Computed values

SrLa2ZrO6 in P21/c
functional: SevenNet-0+D3(BJ) (machine-learned potential)
remark: without LO-TO splitting
highest Γ-point phonon frequency: 641 1/cm

pyrite-type GeO2, pressurized to 12 GPa
functional: CHGNet 0.3.0+D3(BJ) (machine-learned potential)
remark: without LO-TO splitting
highest Γ-point phonon frequency: 715 1/cm
experiment: GeO2 (rutile-type, P42/mnm) at ambient pressure: highest zone-centre phonon = 873 cm⁻¹ (300 K, micro-Raman spectroscopy)

Hf2Ti2C3N in R-3m
functional: PET-OMAD-S (machine-learned potential)
remark: without LO-TO splitting
highest Γ-point phonon frequency: 691 1/cm

La2O3 in P6/mmm, started as P321
functional: PBEsol
remark: without LO-TO splitting
highest Γ-point phonon frequency: 567 1/cm
experiment: La2O3 (P-3m1): highest zone-centre phonon = 408 cm⁻¹ (single crystal, Raman spectroscopy)

CoNi2Fe2 in I4/mmm
functional: MACE-MPA-0 (machine-learned potential)
remark: without LO-TO splitting
highest Γ-point phonon frequency: 259 1/cm

TiAl2 in Cmmm, under biaxial strain of -1.2% in the (001) plane
functional: PET-OMAD-S (machine-learned potential)
remark: without LO-TO splitting
highest Γ-point phonon frequency: 356 1/cm

WMo2Si6 in C222
functional: PET-OMAD-S (machine-learned potential)
remark: without LO-TO splitting
highest Γ-point phonon frequency: 409 1/cm

LiAuO in Fddd
functional: MACE-MPA-0 (machine-learned potential)
remark: without LO-TO splitting
highest Γ-point phonon frequency: 480 1/cm

Sr2LaRuO6 in R-3
functional: MACE-MPA-0 (machine-learned potential)
remark: without LO-TO splitting
highest Γ-point phonon frequency: 691 1/cm

dhcp Al, under biaxial strain of +3% in the (0001) plane
functional: MEAM (force field)
remark: without LO-TO splitting
highest Γ-point phonon frequency: 317 1/cm

Ruddlesden-Popper Sr2SnO4 in I4/mmm, under biaxial strain of +1.2% in the (100) plane
functional: rigid-ion Morse (force field)
remark: without LO-TO splitting
highest Γ-point phonon frequency: 767 1/cm

Ga2AlSb3 in Imm2
functional: vdW-DF-C09
remark: without LO-TO splitting
highest Γ-point phonon frequency: 315 1/cm

ordered Sn0.125Si0.875 in Amm2, under biaxial strain of +2% in the (001) plane
functional: LDA
remark: without LO-TO splitting
highest Γ-point phonon frequency: 484 1/cm

InTe in I4/mcm
functional: r2SCAN+SOC
remark: without LO-TO splitting
highest Γ-point phonon frequency: 186 1/cm

2H-Si0.5Ge0.5
functional: PBE
remark: without LO-TO splitting
highest Γ-point phonon frequency: 395 1/cm
experiment: Si0.5Ge0.5 (diamond-type random alloy, Fd-3m): highest zone-centre phonon = 490 cm⁻¹ (film, 300 K, Raman scattering)

Ca8ZnCuO10 in R-3m
functional: MACE-MPA-0 (machine-learned potential)
remark: without LO-TO splitting
highest Γ-point phonon frequency: 518 1/cm

CdI2-type NiO2, under biaxial strain of -1.5% in the (0001) plane
functional: PET-OMAD-S+D3(BJ) (machine-learned potential)
remark: without LO-TO splitting
highest Γ-point phonon frequency: 659 1/cm

fluorite-type NiSi2
functional: PET-OMat-S (machine-learned potential)
remark: without LO-TO splitting
highest Γ-point phonon frequency: 300 1/cm

ordered In0.5Al0.5Sb in P-4m2
functional: PET-MAD-S 1.6 (machine-learned potential)
remark: without LO-TO splitting
highest Γ-point phonon frequency: 308 1/cm

ReO3-type WO3, under uniaxial strain of -0.8% in the [001] direction
functional: WC
remark: without LO-TO splitting
highest Γ-point phonon frequency: 642 1/cm

α-Zr in P63/mmc, -3.6% biaxial strain in the (0001) plane, other dimensions held
functional: PET-MAD-S 1.6 (machine-learned potential)
remark: without LO-TO splitting
highest Γ-point phonon frequency: 171 1/cm

Ga2AlSbAs2 in P3m1
functional: MACE-MPA-0 (machine-learned potential)
remark: without LO-TO splitting
highest Γ-point phonon frequency: 338 1/cm

YAl2 in Fd-3m
functional: PBE
remark: without LO-TO splitting
highest Γ-point phonon frequency: 373 1/cm

ordered Pd2Ge0.5Si0.5 in P-6m2
functional: PET-OMat-S (machine-learned potential)
remark: without LO-TO splitting
highest Γ-point phonon frequency: 288 1/cm

MgSiAs2 in R-3m, +1% biaxial strain in the (0001) plane
functional: PBEsol
remark: without LO-TO splitting
highest Γ-point phonon frequency: 263 1/cm

ordered W0.75Mo0.25O2 in P-6m2
functional: rVV10
remark: without LO-TO splitting
highest Γ-point phonon frequency: 697 1/cm

CoCu in Cmmm
functional: PET-OMat-S (machine-learned potential)
remark: without LO-TO splitting
highest Γ-point phonon frequency: 267 1/cm

ordered Sn0.5Si0.5O2 in Cmmm, under biaxial strain of +0.5% in the (001) plane
functional: PBEsol
remark: without LO-TO splitting
highest Γ-point phonon frequency: 816 1/cm

ThOs2B2 in Fddd
functional: SevenNet-l3i5 (machine-learned potential)
remark: without LO-TO splitting
highest Γ-point phonon frequency: 801 1/cm

InGaSeTe in P-6m2, at 2 GPa
functional: PBE+D3(BJ)
remark: without LO-TO splitting
highest Γ-point phonon frequency: 289 1/cm

CsCl-type CuZr, (111)-plane biaxial strain: +3%, cell clamped out of plane
functional: EAM (force field)
remark: without LO-TO splitting
highest Γ-point phonon frequency: 192 1/cm

ordered Hf0.5Zr0.5O2 in P-4m2
functional: SevenNet-l3i5 (machine-learned potential)
remark: without LO-TO splitting
highest Γ-point phonon frequency: 653 1/cm